Within r²SCAN, Al2SeO6 in P321 (temperature: 300) is found to have a lattice thermal conductivity along c at 300 K by the Boltzmann equation in r2SCAN of 19.52 W/(m K).
Within r²SCAN, tetragonal ZnBeS2 in P-4m2, tetragonal (temperature: 300, grain: 20) is found to have a lattice thermal conductivity along c at 300 K by the Boltzmann equation in r2SCAN of 16.55 W/(m K).
Within r2SCAN+rVV10, tetragonal ordered In0.5Al0.5Sb in P-4m2, tetragonal (temperature: 300) is found to have a lattice thermal conductivity along c at 300 K by the Boltzmann equation in r2SCAN of 13.17 W/(m K).
Within r2SCAN+rVV10, trigonal Mg3AsP in P3m1, trigonal (temperature: 300) is found to have a lattice thermal conductivity along c at 300 K by the Boltzmann equation in r2SCAN of 2.10 W/(m K).
Within r²SCAN, ZnGaAsS in R3m (temperature: 300, grain: 20) is found to have a lattice thermal conductivity along c at 300 K by the Boltzmann equation in r2SCAN of 19.45 W/(m K).
Within r²SCAN, thortveitite-type Y2Si2O7 (temperature: 300) is found to have a lattice thermal conductivity along c at 300 K by the Boltzmann equation in r2SCAN of 7.73 W/(m K) and a ratio of the lattice thermal conductivity to the linear expansion at 300 K in r2SCAN of 4.83 MW/m. Experiment gives it a thermal conductivity of 5.4 W/(m K) (295 K).
Within r²SCAN, PtSbAs in P213 (temperature: 300) is found to have a lattice thermal conductivity along c at 300 K by the Boltzmann equation in r2SCAN of 18.06 W/(m K).
Within r2SCAN+rVV10, monoclinic ordered SiTe0.5S1.5 in C2, monoclinic (temperature: 300) is found to have a lattice thermal conductivity along c at 300 K by the Boltzmann equation in r2SCAN of 10.62 W/(m K).
orthorhombic ZrSnO4 in Pmmm, orthorhombic (temperature: 300) was studied in r²SCAN, where its lattice thermal conductivity along c at 300 K by the Boltzmann equation in r2SCAN equals 30.21 W/(m K).
tetragonal Ti2Co2SnTe in P-4m2, tetragonal (temperature: 300) was studied in r2SCAN+rVV10, where its lattice thermal conductivity along c at 300 K by the Boltzmann equation in r2SCAN equals 19.40 W/(m K).
tetragonal Rb2CdSnTe4 in I-42m, tetragonal (temperature: 300) was studied in r2SCAN+rVV10, where its lattice thermal conductivity along c at 300 K by the Boltzmann equation in r2SCAN equals 1.44 W/(m K).
orthorhombic BeCN2 in Cmc21, orthorhombic (temperature: 300) was studied in r²SCAN, where its lattice thermal conductivity along c at 300 K by the Boltzmann equation in r2SCAN equals 138.96 W/(m K).